Simulation summary

With r²SCAN, we obtain for InAlGa2N3As (Pm, No. 6) a mass per unit volume of 5.641 g/cc, an average nearest-neighbour interatomic distance of 2.015 Å, a cell length a of 5.994 Å, a cell length b of 3.419 Å, a length of lattice vector c of 6.037 Å and a conventional unit-cell parameter β of 108.7 degrees. Calculations on InGaCdO4 (R3m, No. 160) with r²SCAN yield a mass per unit volume of 6.670 g/cc, an average nearest-neighbour interatomic distance of 2.042 Å, a cell length a of 3.385 Å, a length of lattice vector c of 27.17 Å and a Cd-site bond length averaged over the 4 nearest neighbours of 2.165 Å. Calculations on CdAgGaSe2S (P1, No. 1) with HSE06 yield a mass per unit volume of 5.249 g/cc, an average nearest-neighbour interatomic distance of 2.412 Å, a cell length a of 7.162 Å, a cell length b of 7.170 Å, a length of lattice vector c of 7.284 Å and a Cd-site bond length averaged over the 4 nearest neighbours of 2.611 Å. Calculations on K3NaSe4O10 (Pm, No. 6) with r²SCAN yield a mass per unit volume of 3.128 g/cc, an average nearest-neighbour interatomic distance of 1.884 Å, a cell length a of 7.308 Å, a cell length b of 6.120 Å, a conventional unit-cell parameter β of 105.6 degrees and an average first-shell bond length around the Se site of 1.656 Å. Calculations on FeMn2CoAl2 (I4/mmm, No. 139) with r²SCAN yield a mass per unit volume of 5.976 g/cc, an average nearest-neighbour interatomic distance of 2.516 Å, a cell length a of 4.153 Å, a length of lattice vector c of 17.96 Å, an average bond length from Co to its 8 closest atoms of 2.530 Å and an average bond length from Mn to its 8 closest atoms of 2.577 Å. In experiments on Li2SrGeS4 (I-42m), the density is 3.027 g/cm³ (tetragonal, calculated from X-ray cell) and a = 6.542, c = 7.751 Å (293 K, diffraction). Calculations on Li2SrGeS4 (I-42m, No. 121) with HSE06 yield a mass per unit volume of 2.987 g/cc, an average nearest-neighbour interatomic distance of 2.384 Å, a cell length a of 6.542 Å, a length of lattice vector c of 7.857 Å and a Sr-site bond length averaged over the 8 nearest neighbours of 3.153 Å. With r²SCAN, we obtain for W2IrAg (Pmmm) a mass per unit volume of 17.98 g/cc, an average nearest-neighbour interatomic distance of 2.680 Å, a cell length a of 2.742 Å, a cell length b of 4.110 Å, a length of lattice vector c of 5.475 Å and a W-site bond length averaged over the 12 nearest neighbours of 2.796 Å. With PBEsol, we obtain for Y3Sc3CuSi2 (P-62m, No. 189) a mass per unit volume of 4.420 g/cc, an average nearest-neighbour interatomic distance of 2.854 Å, a cell length a of 7.396 Å, a length of lattice vector c of 4.135 Å and a Cu-site bond length averaged over the 9 nearest neighbours of 2.862 Å. With r²SCAN, we obtain for YLaAl2Si2 (P-3m1) a mass per unit volume of 4.319 g/cc, an average nearest-neighbour interatomic distance of 2.675 Å, a cell length a of 4.189 Å, a length of lattice vector c of 8.550 Å and an Y-site bond length averaged over the 12 nearest neighbours of 3.156 Å. Calculations on MnRu3Ga2 (P-3m1) with r²SCAN yield a mass per unit volume of 10.30 g/cc, an average nearest-neighbour interatomic distance of 2.570 Å, a cell length a of 4.227 Å, a length of lattice vector c of 5.184 Å and a Ru-site bond length averaged over the 14 nearest neighbours of 2.761 Å. Calculations on Ag3CuPd2Sn2 (Amm2, No. 38) with r²SCAN yield a mass per unit volume of 10.22 g/cc, an average nearest-neighbour interatomic distance of 2.820 Å, a cell length a of 4.638 Å, a cell length b of 5.933 Å, a length of lattice vector c of 9.887 Å and a Pd-site bond length averaged over the 12 nearest neighbours of 2.887 Å. Experimentally, Se (hexagonal-rhombohedral (grey, metallic), P3121) has a density of 4.82 g/cm³. Calculations on Se (C2/m, No. 12) with r2SCAN+D3(BJ) yield a mass per unit volume of 4.526 g/cc, an average nearest-neighbour interatomic distance of 2.159 Å, a cell length a of 11.38 Å, a cell length b of 8.033 Å, a length of lattice vector c of 5.604 Å and a conventional unit-cell parameter β of 115.1 degrees. Calculations on Ni2Ga2Ge (P-3m1, No. 164) with r²SCAN yield a mass per unit volume of 8.000 g/cc, an average nearest-neighbour interatomic distance of 2.417 Å, a cell length a of 4.011 Å, a length of lattice vector c of 4.908 Å and a Ga-site bond length averaged over the 8 nearest neighbours of 2.574 Å. With r2SCAN+rVV10, we obtain for SrPb3O4 (Pm, No. 6) a mass per unit volume of 8.873 g/cc, an average nearest-neighbour interatomic distance of 2.259 Å, a cell length a of 5.338 Å, a cell length b of 4.857 Å, a length of lattice vector c of 5.592 Å and a conventional unit-cell parameter β of 93.69 degrees. With HSE06, we obtain for NaLiAl2Te4 (I-4, No. 82) a mass per unit volume of 3.820 g/cc, an average nearest-neighbour interatomic distance of 2.700 Å, a cell length a of 6.728 Å, a length of lattice vector c of 11.41 Å and an Al-site bond length averaged over the 4 nearest neighbours of 2.623 Å. Calculations on Ca2ClFAt2 (P-4m2, No. 115) with HSE06+D3 yield a mass per unit volume of 5.192 g/cc, an average nearest-neighbour interatomic distance of 2.902 Å, an average bond length from F to its 4 closest atoms of 2.637 Å and an average bond length from Cl to its 4 closest atoms of 2.637 Å. Calculations on Pd2AgSn (P4/mmm, No. 123) with r²SCAN yield a mass per unit volume of 10.77 g/cc, an average nearest-neighbour interatomic distance of 2.794 Å, a cell length a of 3.355 Å, a length of lattice vector c of 6.021 Å and a Pd-site bond length averaged over the 10 nearest neighbours of 2.850 Å. With rVV10, we obtain for CuAg7S4 (Cm, No. 8) a mass per unit volume of 6.626 g/cc, an average nearest-neighbour interatomic distance of 2.499 Å, a cell length a of 15.26 Å, a cell length b of 4.006 Å, a length of lattice vector c of 8.653 Å and a conventional unit-cell parameter β of 116.2 degrees. With PBEsol, we obtain for PtCuAl2 (Cm, No. 8) a mass per unit volume of 9.349 g/cc, an average nearest-neighbour interatomic distance of 2.553 Å, a cell length a of 8.671 Å, a cell length b of 3.322 Å, a length of lattice vector c of 4.082 Å and a conventional unit-cell parameter β of 109.2 degrees. With r²SCAN, we obtain for RhB (P-6m2, No. 187) a mass per unit volume of 9.076 g/cc, an average nearest-neighbour interatomic distance of 2.189 Å, a cell length a of 2.973 Å, a length of lattice vector c of 2.718 Å and a Rh-site bond length averaged over the 6 nearest neighbours of 2.189 Å. With PBEsol, we obtain for InGaAl2N4 (R3m, No. 160) a mass per unit volume of 5.141 g/cc, an average nearest-neighbour interatomic distance of 1.925 Å, a cell length a of 3.217 Å, a length of lattice vector c of 31.84 Å and a N-site bond length averaged over the 4 nearest neighbours of 1.980 Å. With PBEsol, we obtain for CoMn3Ni4 (P4/mmm, No. 123) (remark: not the ground state) a mass per unit volume of 9.074 g/cc, an average nearest-neighbour interatomic distance of 2.425 Å, a cell length a of 2.425 Å, a length of lattice vector c of 14.28 Å and a Mn-site bond length averaged over the 12 nearest neighbours of 2.459 Å. Calculations on VWSb4 (Cm) with r²SCAN yield a mass per unit volume of 9.416 g/cc, an average nearest-neighbour interatomic distance of 2.777 Å, a cell length a of 10.05 Å, a cell length b of 3.644 Å, a length of lattice vector c of 8.084 Å and a conventional unit-cell parameter β of 120.7 degrees. With r²SCAN, we obtain for Fe6AlGaSi4 (I4/mmm) a mass per unit volume of 7.122 g/cc, an average nearest-neighbour interatomic distance of 2.362 Å, a cell length a of 3.895 Å, a length of lattice vector c of 16.72 Å, an average bond length from Al to its 14 closest atoms of 2.595 Å and an average bond length from Ga to its 14 closest atoms of 2.597 Å.